DFT results

## Ca3PBrCl2 (P4/mmm)
DFT-LDA results
theoretical electronic band gap: 1.54 eV

## VNiSb2 (P63/mmc)
optB86b-vdW results
DOS within ~0.2 eV of E_F: 0.710 states/eV per atom

## Cd5SnSe5Te (P2/m), under 3 GPa
DFT (r2SCAN) results
a-axis lattice constant: 7.015 Å
unit cell dimension b: 4.068 Å
c: 9.888 Å
density: 7.081 g/cm^3
mean distance to the closest neighbouring atom: 2.821 Å
Cd-site bond length averaged over the 6 nearest neighbours: 2.860 Å

## CuAuPtSc (Pmmm), +2.25% equibiaxial strain in (001)
hybrid DFT (HSE06) results
DOS within ~0.2 eV of E_F: 0.388 states/eV per atom
Fermi-surface average of v_F: 6.294 10⁵ m/s

## MgInSb (R3m)
hybrid DFT (HSE06) results
remark: doubtful: it includes the strain energy of another functional's geometry
ΔE_f: -0.12 eV atom⁻¹

## CoMo5W2 (Pmmm)
DFT (PBEsol) results
atomic volume: 14.9 Å3/atom

## cubic antiperovskite Sr3SiO (Pm-3m)
B3PW91 results
theoretical electronic band gap: 0.74 eV
expt.: Sr3SiO (Pnma): band gap = 0.84 eV (powder, diffuse reflectance)

## InGaAl5As7 (R3m)
hybrid DFT (HSE06) results
θ_D from elastic constants: 363.3 K

## lanthanum zirconate (Fd-3m), -1.2% equibiaxial strain in (111)
r²SCAN+SOC results
electron effective mass: 1.08 m0

## lutetium bismuthide (Pm-3m)
DFT-LDA results
DOS within ~0.2 eV of E_F: 0.936 states/eV per atom

## ZrNb2Ba3O9 (P-3m1)
DFT (PBEsol) results
ΔE_f: -3.14 eV atom⁻¹

## MnS6F2 (C2/m), -1.2% equibiaxial strain in (010)
rev-vdW-DF2 results
maximum site-projected spin moment: 4.448 Bohr magnetons
energy relative to the unstrained structure: 1.727 meV/atom
average of the two in-plane principal stresses (tension taken as positive): -1.088 GPa

## Kr (Fm-3m)
HSE06+D3 results
bulk elastic modulus: 2 GPa
expt.: Kr (fcc, Fm-3m): bulk modulus = 3.5 GPa (low temperature)

## TiBr2I2 (Cmmm), [001]–[100] shear strain: +3.6%
SCAN results
theoretical lowest direct band-gap energy E_dir: 0.548 eV

## In2B2As3Sb (Fmm2)
hybrid DFT (HSE06) results
DOS within ~0.2 eV of E_F: 0.011 states/eV per atom

## Ba2AlGaSn2H2 (P3m1), +1.5% uniaxial strain along [0001]
PBEsol+D3(BJ) results
theoretical lowest direct band-gap energy E_dir: 0.417 eV

## FeRuBi2O6 (R-3m)
DFT (r2SCAN) results
DOS within ~0.2 eV of E_F: 0.290 states/eV per atom
spin polarisation in the vicinity of the Fermi level: -100 %
maximum site-projected spin moment: 3.967 Bohr magnetons

## Mn4CoAl5 (P4/mmm), +0.5% biaxial strain in the (001) plane
DFT (PBEsol) results
net magnetic moment μ: 0.89 Bohr magnetons per atom

## Rh3Co (Pm-3m), +1.5% uniaxial strain along [110]
DFT-LDA results
net magnetic moment μ: 0.00 Bohr magnetons per atom

## CI2OS (P21/c)
DD-r²SCANH+SOC results
theoretical electronic band gap: 2.89 eV

## cadmium sulfide (R3m), -3% strain applied along the [1-100] axis
DFT (PBEsol) results
electron effective mass: 0.12 m0
expt.: unstrained CdS (P63mc): electron mass = 0.21 m_e (average weighted mass)

## As2SO2 (P1)
GW (G₀W₀@HSE06) results
theoretical electronic band gap: 4.49 eV

## Sn3RuSr (I4mm)
PET-OMat-S (machine-learned potential) results
ΔE_f: -0.35 eV atom⁻¹

## Ni2TaZrGe4 (P4mm)
BEEF-vdW results
ΔE_f: -0.38 eV atom⁻¹